Simulation summary

monoclinic NbTe2 in C2/m
functional: PBE+D3(BJ)
average volume per atom: 25 Å3/atom
observed: volume = 26.20 Å³/atom (diffraction)

AlB2-type titanium diboride in P6/mmm, No. 191, biaxially strained by -3% in the (11-20) plane
functional: DFT-PBEsol
lowest optical phonon frequency at Γ (imaginary shown as negative): 543.5 1/cm

monoclinic ZrMoS5 (zirconium molybdenum sulfide) in Pm, No. 6, at a pressure of 6 GPa
functional: GFN1-xTB (tight binding)
remark: doubtful: so small a gap may close between the k-points
calculated band gap: 0.1 eV

VSn3S6Se2 in P2/m
functional: PBE+D3(BJ)
magnetic moment per atom: 0.1 μB per atom

monoclinic YGa3Al4N8 (yttrium gallium aluminum nitride) in Pm, No. 6
functional: PET-MAD-S 1.6 (machine-learned potential)
average volume per atom: 12 Å3/atom

Co3Pd in Imm2, -3% uniaxial strain along [100]
functional: DFT (LDA)
magnetic moment per atom: 1.3 μB per atom

rhombohedral tungsten carbide in R3m, No. 160, biaxially strained by -1.2% in the (0001) plane
functional: rev-vdW-DF2
ε_⊥ (normal to the (0001) plane): 0.860 %

rhombohedral Na5Cl4Br in R-3m, No. 166, biaxially strained by +1.2% in the (11-20) plane
functional: PET-OMat-S (machine-learned potential)
strain energy: 0.909 meV/atom
mean in-plane stress σ_∥ (positive = tensile): 0.496 GPa

Ga5AlN6 in P31m
functional: HSE06@PBE
calculated direct band gap: 3.585 eV

trigonal MgZnO2 (magnesium zinc oxide) in P3m1, No. 156, biaxially strained by -1% in the (10-10) plane
functional: CHGNet 0.3.0 (machine-learned potential)
average volume per atom: 10 Å3/atom

HfTi3O8 in Immm, +3.6% biaxial strain in the (001) plane, other dimensions held
functional: GFN1-xTB (tight binding)
calculated band gap: 1.5 eV

cubic antimony in Pm-3m, No. 221
functional: WC
remark: doubtful
density of states within about 0.2 eV of the Fermi energy: 0.479 states/eV per atom